Calculated properties

Calculations on S3Sb4Se3 [Pmc2_1, orthorhombic] with an optimally tuned hybrid with spin-orbit coupling yield a calculated E_gap of 1.36 eV. Measurements on S3Sb4Se3 (alloy, Pnma) find a band gap of 1.33 eV (nanostructure, optical absorption).
Calculations on La7Cu16InO32 [C2] with DFT-HSE06 yield a calculated E_gap of 2.09 eV.
With an optimally tuned hybrid with spin-orbit coupling, we obtain for La4O12Ti3 [R-3, rhombohedral] a calculated E_gap of 4.81 eV. In experiments on it, the band gap is 3.95 eV (powder, diffuse reflectance onset).
Calculations on CdLi2SiTe4 [I-42m, tetragonal] with DFT-HSE06 yield a calculated E_gap of 2.10 eV.
Calculations on Er3F3OS2 [Cc, monoclinic] with DD-r2SCANH (remark: 4f levels left out) yield a calculated E_gap of 3.43 eV.
With DFT-HSE06, we obtain for Mg2Ge2SbP3 [C2] a calculated E_gap of 1.62 eV.
With r2SCAN+rVV10, we obtain for CdSn2As2 [I41/amd] a calculated E_gap of 0.00 eV.
With DFT-HSE06, we obtain for Li3Zn2SbO6 [C2/m] a calculated E_gap of 4.60 eV.
Calculations on β-HgS with HSEsol yield a calculated E_gap of 0.30 eV. As measured, HgS (F-43m) has an optical gap of 0.54 eV (film, absorption edge from transmission and reflection).
Calculations on Bi3AsTe2 [C2/c] with DFT-HSE06 yield a calculated E_gap of 0.00 eV.
With DD-RSH-CAM with spin-orbit coupling, we obtain for AgKTe [P4/nmm, tetragonal] a calculated E_gap of 1.90 eV.
Calculations on Si2BAs [I-42d] with DFT-HSE06 yield a calculated E_gap of 0.63 eV.
Calculations on orthorhombic BiCrO3 with r2SCAN+rVV10 yield a calculated E_gap of 2.13 eV. Experiment gives BiCrO3 (C2/c) a band gap of 2.7 eV (approximate value).
Calculations on AlCaO4Y [R3m, rhombohedral] with DFT-HSE06 yield a calculated E_gap of 5.14 eV.
With HSE06+D3, we obtain for PTe16Se7O56 [Cm] a calculated E_gap of 0.00 eV.
Calculations on LiI [P63mc] with DD-r2SCANH with spin-orbit coupling yield a calculated E_gap of 6.56 eV. Experimentally, LiI (P63mc) has an optical gap of 6.12 eV (film, exciton spectrum).